First-principles data

NiGe64 in R-3m, interstitial H by the study of a defect (r²SCAN, against HSE06's band edges) => defect's formation energy in mid-gap, under the growth that favours it 1.65 eV
hexagonal Al3 C3 Nd1 in #194 by DFT-r2SCAN (remark: 4f moments left out) => net magnetic moment 0.00 μB per atom
monoclinic As2 O7 Sn1 in #5 by DFT-r2SCAN => density 4.73 g/cm³, energy above competing phases 22 meV/atom, cohesive energy 4.32 eV/atom
Sc2B3C in P6/mmm, (11-21) surface by DFT-r2SCAN => surface energy 2.55 J/m²
orthorhombic Ac2 O5 Ti1 in #33 by r²SCAN, under hydrostatic pressure => bulk modulus under hydrostatic pressure 99 GPa
monoclinic Br2 Ge1 H2 Si3 in #6 by r²SCAN+rVV10 => volume 21.9 Å³ per atom
hexagonal As1 Ni2 Te1 in #187 by DFT-r2SCAN => density 8.20 g/cm³, energy above competing phases 87 meV/atom, cohesive energy 3.80 eV/atom, states at Fermi level 0.61 per eV per atom
orthorhombic Ca23 O32 Rb1 Ta1 Zr3 in #38 by DFT-r2SCAN => formation energy -3.25 eV per atom
tetragonal As2 Ga1 Pd7 (0 0 1) surface in #139 by RPBE => adsorption energy of C by RPBE 3.17 eV, adsorption energy of C less that of CH3 by RPBE 2.39 eV
Na2CuVSe4 in C2 by r²SCAN+rVV10 => volume 24.2 Å³ per atom
orthorhombic As1 Ni1 Zn1 (1 0 0) surface in #62, spin-restricted by DFT-r2SCAN => surface energy 0.84 J/m²
orthorhombic K1 Rb2 S1 Se3 V1 in #62 by r²SCAN+rVV10 => density 3.50 g/cm³, energy above competing phases 7 meV/atom, cohesive energy 3.64 eV/atom
monoclinic Cd1 F1 H2 In1 O3 in #8 by r²SCAN+rVV10 => calculated band gap 1.59 eV
Lu4Ni3Si3I in P-6m2 by DFT-r2SCAN => shear modulus 36 GPa, Young's modulus 96 GPa
Pr5Sn2Te2 in I4/mmm by DFT-r2SCAN => density 6.64 g/cm³, energy above competing phases 53 meV/atom, states at Fermi level 0.60 per eV per atom
monoclinic Al1 Bi2 O12 Sr4 Y1 (1 0 1) surface in #14 by r²SCAN+rVV10 => semilocal electron affinity 2.83 eV, semilocal ionisation energy 5.02 eV
PbCdTeO6 in P-31c by DFT-r2SCAN => calculated band gap 1.18 eV
monoclinic O4 Sc1 V1 in #13 by DFT-HSE06 => calculated least direct gap 3.56 eV [expt.: O4 Sc1 V1 (I41/amd): optical gap = 3.49 eV (77 K, lowest band of the luminescence excitation spectrum)]
wurtzite GaN by DD-RSH-CAM with spin-orbit coupling => calculated excess of the least direct gap over the band gap by DD-RSH-CAM 0.00 eV
Ba3SrC6 in P-1 by r²SCAN+rVV10 => net magnetic moment 0.00 μB per atom
rhombohedral Ir1 Ru3 Y2 (10-17) surface in #166 by DFT-r2SCAN => work function 3.51 eV
orthorhombic As1 Au1 Mg1 Rb2 in #63 by DFT-r2SCAN => net magnetic moment 0.00 μB per atom
Be2SiC2 in P42/nmc by DFT-HSE06 => calculated band gap 1.68 eV
orthorhombic Cu3 La1 in #71 by r²SCAN+rVV10 => shear modulus 26 GPa, Young's modulus 72 GPa
tetragonal La1 Ru1 Si2 Tc1 in #119 by DFT-r2SCAN => formation energy -0.79 eV per atom
Sr4NiOsO8 in Cmmm by DFT-r2SCAN => volume 13.6 Å³ per atom
orthorhombic S2 Si1 in #43 by r²SCAN+rVV10 => bulk modulus 25 GPa
orthorhombic Pd4 Te1 in #43 by DFT-r2SCAN => formation energy -0.19 eV per atom
hexagonal Ga1 Se6 Ta3 (0001) surface in #182, slab: large by RPBE => adsorption energy of OH by RPBE 0.45 eV
tetragonal Ag4 Cd4 Cu1 In8 Li3 S20 in #82 by DFT-r2SCAN => bulk modulus 52 GPa
NiAs-type PtSn (10-10) surface by DFT-r2SCAN => adsorption energy of H by r2SCAN -0.23 eV
monoclinic As1 O6 Pr3 in #9 by DFT-r2SCAN (remark: 4f moments left out) => net magnetic moment 0.00 μB per atom